Measurements on unstrained MnCo2Sn (Fm-3m) find a volume of 13.57 Å³/atom (diffraction). With HSE06, we obtain for MnCo2Sn (Fm-3m) (+3% uniaxial strain along [110]) (remark: doubtful) a mean atomic volume of 15.3 Å^3/atom.
Calculations on Mg4ZnCdS6 (C2/m) with r²SCAN+D4 yield a calculated minimum direct band gap of 2.202 eV.
Calculations on Ni3In (P63/mmc) with r²SCAN (remark: without LO-TO splitting) yield a highest phonon wavenumber at q = 0 (without LO–TO splitting) of 267 cm⁻¹.
With GGA-PBEsol, we obtain for barium fluorotitanate (R-3m) a formation energy per atom of -3.69 eV/atom.
With HSE06, we obtain for In2GaNSb2 (P3m1) (+1.5% biaxial strain in the (11-20) plane) a density of states N(E) averaged over approximately E_F ± 0.2 eV of 0.124 states/eV per atom.
Calculations on AgCdCl3 (C2/m) with GGA-PBEsol yield a K_0 of 26 GPa.
With GFN1-xTB (tight binding), we obtain for Ga2AlPAs2 (I-4m2) (+1.6% biaxial strain in the (001) plane) a strain energy per atom of 3.056 meV/atom and an average in-plane stress (σ_xx + σ_yy)/2 (tensile > 0) of 1.281 GPa.
With GGA-PBEsol, we obtain for Ca8Cd3Ag (P422) (on the lattice of Ca8Zn3Ag) a density of states N(E) averaged over approximately E_F ± 0.4 eV of 0.854 states/eV per atom.